Computed values

α-AuO2F6, external pressure of 2 GPa
functional: r2SCAN+D3(BJ)
lattice constant a: 4.828 Å
lattice constant b: 4.902 Å
lattice constant c: 4.940 Å
density: 5.245 g/cm³
mean distance to the nearest neighbour: 1.734 Å
shortest distance from O to its first shell of neighbours: 1.134 Å
measured: AuO2F6 (P-1): a = 4.933, b = 4.973, c = 5.006 Å (diffraction, on the paper's own axes)

Ruddlesden-Popper ZrBa2O4 in I4/mmm, (001) plane strained biaxially by -4.5%
functional: rVV10
volume: 16.4 Å³/atom
measured: unstrained ZrBa2O4 (I4/mmm): volume = 17.16 Å³/atom (diffraction)

antiperovskite InSc3N in Pm-3m, -2% uniaxial deformation along [111]
functional: r2SCAN+D3(BJ)
volume: 17.2 Å³/atom
measured: unstrained InSc3N (Pm-3m): volume = 17.60 Å³/atom (diffraction)

Pd3Ge in Pm-3m, at the lattice parameters of Pd3Sn
functional: DFT-PBEsol
lowest optical phonon at the zone centre (negative if imaginary): -26.46 cm⁻¹

InCa2 in I4/mmm
functional: rev-vdW-DF2
volume: 32.3 Å³/atom
measured: InCa2 (Pnma): volume = 32.53 Å³/atom (diffraction)

TiSrSi2O7 in Cmcm
functional: DFT (r2SCAN)
lattice constant a: 5.351 Å
lattice constant b: 14.46 Å
lattice constant c: 7.083 Å
density: 3.680 g/cm³
mean distance to the nearest neighbour: 1.714 Å
shortest distance from O to its first shell of neighbours: 1.589 Å

InAl2As3 in Imm2
functional: DFT (LDA)
mean electron mass: 0.07 m_e

GaB2P3 in P3m1, (0001) plane strained biaxially by -0.8%
functional: WC
volume: 14.1 Å³/atom

AgLuFr2Br6 in Fm-3m
functional: hybrid DFT (HSE06)
calculated smallest direct gap: 4.621 eV

antiperovskite Mg3NBi
functional: DFT-PBEsol
mean electron mass: 0.20 m_e

Be2SnPbPAs3 in P1
functional: MACE-MPA-0 (machine-learned potential)
volume: 22.4 Å³/atom

AgIr2In3 in P4/mmm
functional: AM05
density of states within about 0.2 eV of the Fermi level: 0.372 states/eV per atom

TaSi in Pnma, +1% uniaxial strain along [001], other dimensions held
functional: SevenNet-0 (machine-learned potential)
remark: without LO-TO splitting
top optical phonon: 372 cm-1

YTlSSe in P-6m2, -1.2% uniaxial strain along [0001]
functional: hybrid DFT (HSE06)
calculated smallest direct gap: 3.019 eV
energy relative to the unstrained cell: 0.834 meV/atom
uniaxial stress, positive in tension: -0.800 GPa

Al2Cu2SSe3 in C2
functional: DFT-PBEsol
remark: doubtful
static permittivity: 9.9

Zn2Cu4La in I4/mmm
functional: DFT (LDA)
volume: 14.5 Å³/atom